formula  space group  experiment  method  result
NaMgVO4  No. 148  -  r2SCAN  computed VBM–CBM gap 4.10 eV
CuAu3S2  C2/c  -  r2SCAN  cell volume per atom 23.1 Å³ per atom
SrAuIn  No. 62  -  r2SCAN  ΔHf -0.75 eV atom⁻¹
half-Heusler MgAgSb  -  -  PBE  ΔHf -0.24 eV atom⁻¹
ordered Ba0.5Ca0.5S  No. 166  -  r2SCAN+rVV10  ΔHf -2.42 eV atom⁻¹
Zn2FeTaO6  No. 146  -  r2SCAN+U  density 7.21 g/cm³; ΔE vs. competing phases 36 meV atom⁻¹
NaI  No. 216  NaI (Fm-3m): formation enthalpy -288 kJ/mol (298 K)  PBE  ΔHf -1.23 eV atom⁻¹
MgCoO2  No. 11  -  r2SCAN+U  ΔHf -2.14 eV atom⁻¹
YBr3  No. 194  -  HSE06  computed direct gap Eg^dir 3.82 eV
NaMnIO6  P312  -  r2SCAN  largest atom-resolved magnetic moment 2.48 μB; saturation magnetization 0.00 T; min(E_non-FM) − EFM -4 meV per magnetic atom
LiSrLaFeO6  F-43m  -  r2SCAN+U  density 5.71 g/cm³; ΔE vs. competing phases 63 meV atom⁻¹; DOS at the Fermi level 0.39 per eV per atom
SnBr4  P21/c  volume 38.96 Å³/atom (diffraction)  r2SCAN+rVV10  cell volume per atom 35.5 Å³ per atom